Mo<sub>2</sub>S<sub>3</sub>Se (space group P3m1), point defect S<sub>i</sub><sup>0</sup>, supercell size: 24 atoms by HSE06@PBE (remark: doubtful: the cells may differ in a second way, such as a distortion that only some of them made, so their differences needn't come from the stated change) → computed largest eigenvalue gap in the neighborhood of the Fermi level 0.889 eV, computed E<sub>LUMO</sub> − E<sub>HOMO</sub> 0.889 eV; vs experiment: Mo2S3Se (alloy, P63/mmc): optical gap 1.79 eV (1 layer, photoluminescence)